Computed values

r2SCAN+rVV10 run on Tb5HgSe4 [I4/m], (110) surface finished: surface energy per unit area = 1.00 J/m2
r2SCAN meta-GGA run on ordered Ir2In0.9375Al0.0625B2 [C2/m, no. 12] finished: net spin moment = 0.00 μ_B/atom
r2SCAN meta-GGA run on Ho2Al3(111) surface [Fdd2, no. 43] finished: surface energy per unit area = 1.35 J/m2
r2SCAN+rVV10 run on BaHo2O4 [Pnma] finished: enthalpy of formation = -3.71 eV atom⁻¹
r2SCAN meta-GGA run on PtZr7O16 [P1, no. 1] finished: mean atomic volume = 11.8 Å3/atom
HSE06 hybrid DFT run on Ga2SeO6 [P42/mnm, no. 136] finished: calculated E_g^dir = 2.42 eV, calculated band-gap energy (incl. SOC) = 2.42 eV
a fit to the RPA's screening (on r2SCAN's bands) run on InGeSe [R-3m, no. 166] finished: inverse range of the dielectric screening = 1.16 Å⁻¹
DFT (PBEsol) run on URu2Zn [P4/mmm, no. 123] finished: mean atomic volume = 15.4 Å3/atom
r2SCAN+rVV10 run on mercury(II) telluride [F-43m, no. 216] finished: particle elongation (Gibbs–Wulff construction) = 1, equilibrium crystal shape (ECS) flatness = 1, percentage area of the main crystallographic form in the equilibrium habit = 54 %, area-averaged γ of the equilibrium crystal shape (ECS) = 0.251 J/m2, E_form (5 nm NP) = -0.095 eV atom⁻¹, ECS sphericity = 0.93
r2SCAN meta-GGA run on YScZn [Pnma] finished: net spin moment = 0.00 μ_B/atom
an optimally tuned hybrid (PBE-based, with a spin-orbit correction) run on La2Ti2SiO9 [C2/m, no. 12] finished: calculated difference between the minimum direct gap and the fundamental gap with the optimally tuned hybrid functional = 0.02 eV
r2SCAN meta-GGA run on cadmium germanium nitride [Pna21, no. 33] finished: mean atomic volume = 13.2 Å3/atom
AMSET in r2SCAN with spin-orbit coupling run on Sb3AsS6 [Pmc21, no. 26], temperature: 300, carriers: electrons, doping: 19 finished: μ_e (AMSET, 300 K) = 31 cm² V⁻¹ s⁻¹, Seebeck coefficient calculated with AMSET at 300 K and an electron concentration of 10¹⁹ cm⁻³ = -224 uV/K, maximum n-type power factor at 300 K (AMSET) = 6.0 μW/(cm K²)
r2SCAN meta-GGA run on Ti3Nb2Mo [P21/m], (010) surface finished: surface energy per unit area = 2.17 J/m2
r2SCAN+rVV10 run on hexagonal Sb2Te(01-13) surface finished: E_vac − E_F = 4.36 eV
r2SCAN+rVV10 run on KCuSe [P63/mmc, no. 194] finished: particle elongation (Gibbs–Wulff construction) = 1.02, equilibrium crystal shape (ECS) flatness = 1, area-averaged γ of the equilibrium crystal shape (ECS) = 0.49 J/m2, E_form (5 nm NP) = -0.708 eV atom⁻¹, ECS sphericity = 0.94
RPBE run on MgNiGe(101) surface [Pnma, no. 62] finished: RPBE adsorption energy of C = 2.94 eV
r2SCAN+rVV10 run on MoGe [P213, no. 198] finished: density ρ = 9.19 g/cm3, energy relative to the most stable decomposition products = 72 meV per atom, cohesive energy = 5.13 eV atom⁻¹, total density of states (TDOS) at E_F = 0.67 per eV per atom
r2SCAN+rVV10 run on Sc8VN6 [R-3, no. 148] finished: enthalpy of formation = -1.70 eV atom⁻¹
r2SCAN meta-GGA run on Y2In [Pnma, no. 62], spin-restricted finished: mean atomic volume = 28.8 Å3/atom; vs measured: Y2In (P63/mmc): volume = 28.26 Å³/atom (diffraction)
r2SCAN meta-GGA run on CaRhIn [Pnma] finished: particle elongation (Gibbs–Wulff construction) = 1.03, equilibrium crystal shape (ECS) flatness = 1.068, percentage area of the main crystallographic form in the equilibrium habit = 26 %, area-averaged γ of the equilibrium crystal shape (ECS) = 0.98 J/m2, E_form (5 nm NP) = -0.446 eV atom⁻¹, ECS sphericity = 0.96
r2SCAN meta-GGA run on chalcopyrite silver gallium disulfide finished: electron DOS mass = 0.18 m_0, m*_DOS,h = 1.20 m_0, minimum interband spacing to the next-higher band over near-edge electron states = 1.50 eV, electron effective mass in the lightest direction = 0.18 m_0, electron effective mass in the heaviest direction = 0.20 m_0, abs(E_c↑ − E_c↓) = 0.00 eV
r2SCAN meta-GGA run on Zr6GaTe2 [P-62m] finished: particle elongation (Gibbs–Wulff construction) = 1.24, equilibrium crystal shape (ECS) flatness = 1, percentage area of the main crystallographic form in the equilibrium habit = 48 %, area-averaged γ of the equilibrium crystal shape (ECS) = 1.321 J/m2, E_form (5 nm NP) = -0.462 eV atom⁻¹, ECS sphericity = 0.95
HSE06 hybrid DFT run on rhombohedral bismuth iron oxide finished: largest atom-resolved magnetic moment = 3.93 Bohr magnetons, magnetization = 0.00 T, energy advantage of parallel spin alignment over the best alternative arrangement = -188 meV per magnetic atom; vs measured: ordered moment = 3.8 μB (for Fe, approximate); BiFeO3 (R3c): saturation magnetisation = 0.03213 T (298 K, weak ferromagnetism of thin film, fields up to 10 kOe, VSM)
r2SCAN, against HSE06's band edges run on Al2SnO5 [Cmcm], interstitial Cu finished: donor energy level below the bottom of the conduction band = 0.54 eV, deepest defect energy level (above the VBM or below the CBM, whichever is closer) = 2.41 eV, energy of the defect's acceptor level (E_VBM = 0) = 4.56 eV
DFT (PBEsol) run on Y2NiGaSn5 [Amm2] finished: average vacancy-set energy = 1.19 eV
r2SCAN meta-GGA run on Nb36RhSi23 [Pmm2] finished: enthalpy of formation = -0.69 eV atom⁻¹
HSE06 hybrid DFT run on Tl2Mg(CO3)2 [R-3m, no. 166] finished: calculated E_g^dir = 4.78 eV, calculated band-gap energy (incl. SOC) = 4.51 eV
revTPSS run on HoIr [Pm-3m, no. 221] finished: mean atomic volume = 19.1 Å3/atom; vs measured: volume = 19.36 Å³/atom (diffraction)
r2SCAN meta-GGA run on Ho2Co2SnC [Immm] finished: mean atomic volume = 17.8 Å3/atom
r2SCAN meta-GGA run on CaBiS2I(201) surface [C2/m, no. 12] (remark: perhaps lowered by a distortion) finished: surface energy per unit area = 0.29 J/m2
RPBE run on PdSnSe2(100) surface [Pbcm, no. 57], slab: large finished: RPBE adsorption energy of O = 1.19 eV, ΔE_ads(CO) at the RPBE level = -0.03 eV, RPBE adsorption energy difference ΔE_O − ΔE_CO = 1.22 eV